DFT results

Calculations on PbAg₂S₂ [P-3m1] with HSE06 yield a calculated band gap of 1.09 eV.
With SCAN, we obtain for ScPtRhIn [F-43m] a volume of 16.6 Å³ per atom.
Calculations on ZnB₂SiO₆ [R-3] with MACE-MPA-0 (machine-learned potential) yield a volume of 8.6 Å³ per atom.
With r2SCAN, we obtain for ordered Ba₀.₅Sr₀.₅Mg₂As₂ [C2/m] a formation energy of -1.16 eV per atom.
With AM05, we obtain for wurtzite ZnO (biaxially strained by -1.5% in the (10-10) plane) an energy relative to the unstrained cell of 3.304 meV/atom and a mean in-plane stress, positive in tension of -2.781 GPa.
With r2SCAN, we obtain for InAl₆Sb₃As₄ [C2/m] (2 GPa) a lattice constant a of 12.82 Å, a lattice constant b of 3.795 Å, a lattice constant c of 11.87 Å, a density of 5.424 g/cm³, a mean distance to the nearest neighbour of 2.639 Å and a shortest distance from Al to its first shell of neighbours of 2.538 Å.
With PET-MAD-S 1.6 (machine-learned potential), we obtain for spinel ZnSc₂O₄ a lowest optical phonon at the zone centre (negative if imaginary) of 113.9 cm⁻¹, a mean lattice thermal conductivity at 300 K of 13.81 W/(m K) and a mean lattice thermal conductivity at 300 K with a single isotope of each element of 13.97 W/(m K).
With rVV10, we obtain for ordered PtTe₀.₇₅S₀.₂₅Se [Cm] a volume of 23.4 Å³ per atom.
With DD-r²SCANH, we obtain for ordered Cd₀.₄Hg₀.₂Zn₀.₄Te [R3m] a calculated band gap of 1.27 eV.
With PBEsol, we obtain for Cu3AuAl4 [P4/mmm] (remark: without LO-TO splitting) a highest zone-center phonon frequency of 303 cm⁻¹.
Calculations on Al₂Te₅ [I4/m] (with the lattice vectors of In₂Te₅) with PBE0-1/3 yield a calculated band gap of 2.94 eV.
With r2SCAN, we obtain for LaAl3 [R-3m] a density of states within about 0.4 eV of the Fermi level of 0.351 states/eV per atom.
Calculations on TiGeO₄ [Cmmm] with rSCAN yield a volume of 9.9 Å³ per atom.
With HISS, we obtain for Fr₂KLuI₆ [Fm-3m] a calculated band gap of 4.86 eV.
With TPSSh, we obtain for SrZn₂N₂ [P-3m1] a calculated band gap of 1.18 eV. As measured, it has a band gap of 1.6 eV (powder).
Calculations on monteponite (CdO) (under biaxial strain of -2.25% in the (110) plane, other dimensions fixed) with HSE06 yield a calculated smallest direct gap of 2.502 eV, an energy relative to the unstrained cell of 14.29 meV/atom and a mean in-plane stress, positive in tension of -8.233 GPa. Measurements on unstrained CdO (rocksalt, Fm-3m) find a smallest direct gap of 2.35 eV (direct optical gap).
With LDA, we obtain for Ca2Ga3Si [Cm] a density of states within about 0.2 eV of the Fermi level of 0.394 states/eV per atom.
Calculations on Mg4Rh4PbSi3 [I4mm] with PBEsol yield a formation energy of -0.53 eV per atom.
With PBEsol, we obtain for CdHgSeTe [R3m] (remark: without LO-TO splitting) a highest zone-center phonon frequency of 171 cm⁻¹.
With LDA, we obtain for Y2BiO2 [I4/mmm] (+2.4% biaxial strain in the (100) plane) (remark: doubtful) an energy relative to the unstrained cell of 7.247 meV/atom.
With PBEsol+D4, we obtain for spinel CdAl₂O₄ [Fd-3m] a static dielectric constant of 9.4.
Calculations on Nb₂Ta [C2/m] (ε = +1.5% along [100], all other strain components zero) with PBEsol (remark: doubtful: it relaxed to a cell whose proportions differ from the given one's by over 8%) yield a density of states within about 0.2 eV of the Fermi level of 1.446 states/eV per atom, a mean Fermi velocity of 4.629 10⁵ m/s, an energy relative to the unstrained cell of 3.241 meV/atom and a uniaxial stress, positive in tension of 3.730 GPa.
Calculations on Ba₃MoO₆ [C2/m] with PBEsol (remark: without LO-TO splitting) yield a highest zone-center phonon frequency of 747 cm⁻¹.
Calculations on Mg₂SiTe₄ [I-42m] with PET-MAD-S 1.6+D3(BJ) (machine-learned potential) yield a shear modulus (Hill average) of 10.53 GPa, a Young's modulus (Hill average) of 27.80 GPa, an elastic constant C11 of 40.41 GPa, an elastic constant C12 of 13.39 GPa, an elastic constant C13 of 23.49 GPa and an elastic constant C33 of 30.70 GPa.
With HSE06, we obtain for TiTaNiAu [P4mm] a density of states within about 0.2 eV of the Fermi level of 0.360 states/eV per atom and a mean Fermi velocity of 5.670 10⁵ m/s.
Calculations on K₃LuBi₂O₈ [P-3m1] with SevenNet-0 (machine-learned potential) yield a volume of 18.8 Å³ per atom.
Calculations on K2NaInI4 [P2/m] with HISS+SOC yield a calculated band gap of 3.56 eV.
Calculations on Ca₆S₅Te [C2/m] with PBEsol yield a formation energy of -2.09 eV per atom.
With BEEF-vdW, we obtain for B1 NbC (under uniaxial strain of +2.25% in the [111] direction) (remark: without LO-TO splitting) a highest zone-center phonon frequency of 501 cm⁻¹. Experimentally, unstrained NbC (Fm-3m) has a zone-centre TO phonon of 17 THz (zone-centre optical mode, TO and LO not distinguished).
Calculations on Ti₂AlSiGe [Imm2] with optPBE-vdW yield a volume of 15.9 Å³ per atom.
Calculations on RbLi₂SbBr₆ [R-3] (biaxially strained by -0.8% in the (0001) plane) with DSH yield a calculated smallest direct gap of 5.019 eV.
With SevenNet-0 (machine-learned potential), we obtain for Ni₃In₂Ge [P6/mmm] (with the lattice vectors of Ni₃In₂Sn) (remark: without LO-TO splitting) a highest zone-center phonon frequency of 236 cm⁻¹.